## NiCa2O4 (space group I4/mmm), AFM stacking of FM (101) layers
PBEsol results
calculated bandgap: 0.00 eV

## Ni2Rh3Mo5 (space group Cm), external pressure of 10 GPa
r2SCAN+rVV10 results
calculated bandgap: 0.00 eV

## GaYN2 (space group C2/m)
HSE06@PBE results
calculated bandgap: 2.74 eV

## rock-salt HgTe (space group Fm-3m), external pressure of 4 GPa
WC results
calculated bandgap: 0.00 eV
experiment: HgTe (phase not stated) at ambient pressure: band gap 0.0 eV (zero-gap material)

## Cu2BaO2 (space group I41/amd)
PBEsol results
calculated bandgap: 1.26 eV

## Pd10SeS7 (space group P1)
PBEsol results
calculated bandgap: 0.00 eV

## CdSiP2 chalcopyrite, uniaxial [110] strain of -2.4%
r2SCAN results
calculated bandgap: 1.69 eV
experiment: unstrained CdSiP2 (I-42d): band gap 2.2 eV

## MnS (space group P63mc), using the MgS cell parameters
HSE12s results
calculated bandgap: 2.49 eV

## PtTiSr2O6 (space group P4/mbm)
mTASK results
calculated bandgap: 1.05 eV

## Ag2Rh4HfSi (space group P4/mmm)
r2SCAN+SOC results
calculated bandgap: 0.00 eV

## InLi2ICl2 (space group I-42m)
r2SCAN results
calculated bandgap: 3.03 eV

## C8H9N3O2Se2 (space group P-1)
BEEF-vdW results
calculated bandgap: 2.40 eV

## Pt2CoGe4 (space group C2/m)
LDA results
calculated bandgap: 0.00 eV

## NbOBrI2 (space group C2/m)
HSE06+D3(BJ) results
calculated bandgap: 1.42 eV

## Sc3SbIn2F14 (space group Imm2)
sX-LDA results
calculated bandgap: 4.52 eV

## CdMnPbF6 (space group P312)
HSE06 results
calculated bandgap: 3.82 eV

## C7H5Br2NO2 (space group P-1), at 4.5 GPa
HSE06+D3 results
calculated bandgap: 3.55 eV

## VWNb2O8 (space group Cmmm)
HSE06 results
remark: not the ground state
calculated bandgap: 0.00 eV

## BaIrRhO6 (space group P-31m)
r2SCAN results
calculated bandgap: 0.00 eV

## tetradymite (Bi2Te2S) (space group R-3m), shear strain of +4.5% between the [1-100] and [0001] directions
HSE06+D3 results
calculated bandgap: 0.70 eV
experiment: unstrained Bi2Te2S (R-3m): band gap 0.22 eV (polycrystal, from the Seebeck coefficient against temperature)

## La2RbNaO4 (space group P-6m2)
GW (G₀W₀@r2SCAN) results
calculated bandgap: 5.08 eV

## PbCoGdSi2 (space group Aem2)
HISS results
calculated bandgap: 0.00 eV

## BaCrSe3 (space group Pm-3m)
AM05 results
remark: not the ground state
calculated bandgap: 0.00 eV

## SnCd6SSe6 (space group R3m)
r2SCAN results
calculated bandgap: 0.00 eV